Simulation summary

NaRhF6 (R-3) by CHGNet 0.3.0 (machine-learned potential) -> mean atomic volume 15.1 Å³ per atom
ordered HfCl2I1.5Br0.5 (P1) by r²SCAN+D3(BJ) (remark: doubtful) -> electron effective mass 1.99 m_0
mitrofanovite Pt3Te4 (R-3m) by rVV10 -> mass density 10.44 g cm⁻³, nearest-neighbor distance averaged over all atoms 2.773 angstrom, a-axis length 4.016 angstrom, c lattice constant 37.42 angstrom, average distance from the Pt site to its 6 nearest neighbors 2.805 angstrom; vs expt.: a = 3.99, c = 35.4 Å (trigonal layered mitrofanovite, single crystal, hexagonal setting, synchrotron X-ray diffraction)
PbSbTe3 (P21/m) by r²SCAN+rVV10 -> formation enthalpy -0.19 eV/atom
Al4NAs3 (Amm2), +1% biaxial strain in the (001) plane by optB86b-vdW (remark: doubtful: the average over energy may be far from the value at the Fermi level itself, and can even change the other way) -> mean density of states in a window of roughly ±0.2 eV centred on EF 0.112 states/eV per atom
Na2Al2PoTe3 (Fmm2) by vdW-DF-C09 -> mean atomic volume 28.9 Å³ per atom
PbSnSSe (R3m), -0.8% uniaxial strain along [1-100] by r2SCAN -> mean atomic volume 27.1 Å³ per atom
FeB (P-6m2), +2.25% biaxial strain in the (11-20) plane, other dimensions held by SCAN -> calculated band gap 0.00 eV; vs expt.: unstrained FeB (Pnma): band gap = 0 eV (a metal, no gap)
Hf4RhZn (P4/mmm) by PET-MAD-S 1.6 (machine-learned potential) -> mean atomic volume 19.1 Å³ per atom
KMgTlF4 (I4mm) by r2SCAN -> lowest optical phonon frequency at Γ (imaginary shown as negative) 64.60 cm-1, average electronic part of the relative permittivity 2.604, directionally averaged long-wavelength refractive index 1.614, ne − no -0.059
CsKBaMnBr6 (P3m1) by HSE06 -> mass density 3.314 g cm⁻³, nearest-neighbor distance averaged over all atoms 2.921 angstrom, a-axis length 7.906 angstrom, c lattice constant 7.808 angstrom, Cs–neighbour distance averaged over the 9 closest atoms 3.869 angstrom, K–neighbour distance averaged over the 9 closest atoms 3.805 angstrom
Ta2MnRu (Fm-3m) by HSE06 (remark: without LO-TO splitting) -> top zone-centre optical mode 271 cm-1
MnCo (Pmma), +1% biaxial strain in the (001) plane by optB88-vdW -> mean density of states in a window of roughly ±0.2 eV centred on EF 1.096 states/eV per atom, mean Fermi speed 2.632 10⁵ m/s, elastic strain energy 3.621 meV atom⁻¹, ⟨σ∥⟩ (tension positive) 5.604 GPa
ordered Ga0.5Al0.5As0.5Sb0.5 (P3m1) by PBEsol -> formation enthalpy -0.22 eV/atom
YAuZnIn (F-43m) by HSE06 -> calculated band gap 0.00 eV
ordered Sb2S0.5Se2.5 (C2/m) by vdW-DF -> mean density of states in a window of roughly ±0.2 eV centred on EF 0.117 states/eV per atom
BeZnGe2As4 (I-4), +6.75% shear strain between [100] and [001] by PBEsol (remark: doubtful: the gap is so narrow that the bands may be crossed or inverted) -> calculated lowest direct bandgap 0.397 eV
HfSnO4 (Cmmm), 1 + 1 superlattice by r2SCAN -> Hf–neighbour distance averaged over the 6 closest atoms 2.075 angstrom
WIr5 (Cmmm) by HSE06 -> mean atomic volume 14.2 Å³ per atom
Ca2AlTaO6 (R-3) by AM05 -> average electronic part of the relative permittivity 4.357, directionally averaged long-wavelength refractive index 2.087, ne − no -0.036
Eu4Pt (P2/m) by PBEsol -> lowest optical phonon frequency at Γ (imaginary shown as negative) 36.88 cm-1
Au3Co2NiO6 (C2/m) by HSE06 (remark: not the ground state) -> mean atomic volume 11.1 Å³ per atom
BeCdHgS3 (Cm) by PBEsol -> calculated lowest direct bandgap 1.064 eV
Ba2AuP (Fm-3m), +1.5% biaxial strain in the (111) plane, other dimensions held by PBEsol+D3 -> elastic strain energy 4.083 meV atom⁻¹, ⟨σ∥⟩ (tension positive) 1.470 GPa